crystal; symmetry; system; measured; theory; remark; result
alpha-tin monoxide; -; -0.8% equibiaxial strain in (001); unstrained SnO (P4/nmm): volume = 18.13 Å³/atom (296 K, diffraction); LDA; -; atomic volume 16.5 Å^3/atom
orthorhombic SnSi2Ge3; Imm2; -; -; PBE; without LO-TO splitting; ω_max(Γ) 385 1/cm
tetragonal ordered HgCl0.5I0.5; I4mm; uniaxially strained by +2% along [110]; -; SevenNet-0+D3(BJ) (machine-learned potential); -; atomic volume 31.9 Å^3/atom
rhombohedral ordered Mg0.5Zn0.5O; R-3m; uniaxially strained by -2% along [0001]; -; PBEsol; -; "lowest ω_opt(Γ) (< 0 if imaginary) 118.0 1/cm; orientationally averaged electronic relative permittivity εr,∞ 4.088; orientationally averaged refractive index in the long-wavelength limit 2.022; Δn (ne − no) -0.052"
orthorhombic Lu2ScNb; Pmm2; -; -; WC; -; "density of states N(E) averaged over approximately EF ± 0.2 eV 1.151 states/eV per atom; Fermi velocity averaged over the Fermi surface 2.363 10⁵ m/s"
orthorhombic WTa3O8; Cmmm; +1% equibiaxial strain in (001); -; PET-OMat-S (machine-learned potential); -; "strain energy 2.707 meV/atom; average in-plane stress (tensile positive) 3.616 GPa"
orthorhombic Ag3In5; Amm2; -; -; r²SCAN+D4; doubtful: it includes the strain energy of another functional's geometry; E_f 0.02 eV per atom
tetragonal SrCaRu2O6; I-42m; -; -; PBE; -; "a-axis length 5.489 Å; c lattice constant 7.990 Å; volumetric mass density 5.875 g/cm3; average nearest-neighbor distance 2.095 Å; smallest first-neighbour distance of calcium 2.415 Å; first-shell Ca bond distance (max.) 2.415 Å"
tetragonal Pb3ZrSn2O9; P4/mmm; -; -; LDA; -; "volumetric mass density 9.005 g/cm3; average nearest-neighbor distance 2.190 Å; a-axis length 4.077 Å; c lattice constant 12.14 Å; mean Sn-site bond distance (CN = 6) 2.028 Å"
bcc iron; -; -1.5% equibiaxial strain in (001); -; EAM (force field); -; "strain energy 3.394 meV/atom; average in-plane stress (tensile positive) -3.040 GPa"
wurtzite aluminum nitride; -; at 6 GPa; -; PBEsol; -; me* 0.30 mₑ
rhombohedral Zn2N; R-3m; -; -; optB88-vdW; -; atomic volume 12.6 Å^3/atom
tetragonal Ba8Sb4OH2; I4/mmm; -2.4% equibiaxial strain in (001); -; PET-OMat-S (machine-learned potential); -; atomic volume 33.9 Å^3/atom
delta-AuSn; -; +2% equibiaxial strain in (10-10); unstrained AuSn (P63/mmc): volume = 22.35 Å³/atom (diffraction); r2SCAN; -; atomic volume 23.3 Å^3/atom
monoclinic TiHf2NbO8; C2/m; -; -; PET-OMat-S (machine-learned potential); -; lowest ω_opt(Γ) (< 0 if imaginary) 37.00 1/cm
tetragonal La2NiHfO6; P4/mmm; -; -; PBEsol; -; E_f -2.88 eV per atom
Ruddlesden–Popper potassium tetrafluoronickelate(II); -; sheared by +2.25% between the [100] and [001] axes; -; LDA+U; -; total magnetic moment per atom 0.00 Bohr magnetons per atom
Ga3PAsSb; Cm; -; -; PET-OMat-S (machine-learned potential); without LO-TO splitting; ω_max(Γ) 333 1/cm
MoSSe; -; ultrathin sheet, +0.75% in-plane uniaxial strain perpendicular to the shortest lattice vector; -; PBEsol; doubtful; ionization potential (IP) 6.07 eV
monoclinic ordered GeS0.5Te0.5; Pm; sheared by +1.5% between the [001] and [010] axes; -; PBEsol; without LO-TO splitting; ω_max(Γ) 243 1/cm
monoclinic SbNbCl8; C2/m; -; -; PBE+D3(BJ); -; "volumetric mass density 3.112 g/cm3; average nearest-neighbor distance 2.413 Å; a-axis length 11.22 Å; length of lattice vector b 5.073 Å; c lattice constant 10.49 Å; cell angle beta (conventional cell) 117.1 °"
tetragonal lead nickel tungstate; I4/m; -; -; r2SCAN; -; largest local spin magnetic moment μ_spin 1.698 μB
Bi2SeTe2; -; ultrathin sheet; -; r2SCAN; -; ionization potential (IP) 5.69 eV
TiSTe; P-3m1; on the lattice of MoSTe; -; PBE+D3(BJ); -; total magnetic moment per atom 0.00 Bohr magnetons per atom
Hf3TiSSe7; -; ultrathin sheet, biaxial in-plane strain ε = +2%; -; PBE; -; electron affinity χ 5.44 eV
trigonal In2NSb; P3m1; -; -; CHGNet 0.3.0 (machine-learned potential); doubtful: it relaxed to a cell whose proportions differ from the given one's by over 8%; lowest ω_opt(Γ) (< 0 if imaginary) 28.38 1/cm
orthorhombic W2MoO9; Cmmm; +2% equibiaxial strain in (010); -; PBE; -; "first-shell W bond distance (max.) 1.950 Å; ε⊥ (normal to the (010) plane) -0.622 %"
orthorhombic Ru11Rh; Amm2; +1.2% equibiaxial strain in (010); -; GFN1-xTB (tight binding); -; atomic volume 14.3 Å^3/atom
Hf2SnS6; -; ultrathin sheet; -; LDA; -; electron affinity χ 5.73 eV
HfTiSi2O8; I-4m2; -1.2% biaxial strain in the (001) plane; -; PET-OMat-S (machine-learned potential); -; atomic volume 10.3 Å^3/atom
monoclinic ordered Ge0.4Si0.6; C2/m; -; -; r2SCAN; -; atomic volume 21.1 Å^3/atom
trigonal lanthanum scandate; P3m1; at 16 GPa; LaScO3 (Pnma) at ambient pressure: band gap = 6.0 eV (onset of optical conductivity); optB86b-vdW; -; calculated VBM–CBM gap 3.71 eV